DFT results

Within DFT-HSE06, Sn2TeSe [R3m] is found to have a theoretical minimum vertical gap between the valence and conduction bands of 0.24 eV.
Within r²SCAN+rVV10, Ca(IO3)2 [P21] is found to have a theoretical minimum vertical gap between the valence and conduction bands of 4.26 eV.
Within DFT-HSE06, cubic Y₂O₃ [Ia3̄, cubic] is found to have a theoretical minimum vertical gap between the valence and conduction bands of 5.68 eV. In the lab, it shows a band gap of 5.6 eV (cubic).
Within HSE06+D3, CaGa₂P₂ [R3̄m, rhombohedral] is found to have a theoretical minimum vertical gap between the valence and conduction bands of 1.67 eV, a density of 3.98 g cm⁻³ and an energy relative to competing phases of -29 meV/atom. As measured, CaGa2P2 (hexagonal, P63/mmc) has a density of 3.853 g/cm³ (single crystal, 200 K, X-ray density).
Within DFT-r2SCAN, BaSiN₂ [Cmce, orthorhombic] is found to have a theoretical minimum vertical gap between the valence and conduction bands of 3.57 eV. In experiments on BaSiN2 (Cmce), the optical gap is 4.1 eV (roughly, at an unstated temperature).
Li₃Zr₄Ni₄In₃Sn [R3m, rhombohedral] was studied in DFT-HSE06, where its theoretical minimum vertical gap between the valence and conduction bands equals 0.78 eV, its density equals 7.35 g cm⁻³ and its energy relative to competing phases equals 10 meV/atom.
Within DFT-HSE06, schafarzikite-type ZnSb₂O₄ is found to have a theoretical minimum vertical gap between the valence and conduction bands of 3.68 eV.
Within r²SCAN+rVV10, MgCd3Te4 [Amm2] is found to have a theoretical minimum vertical gap between the valence and conduction bands of 1.53 eV.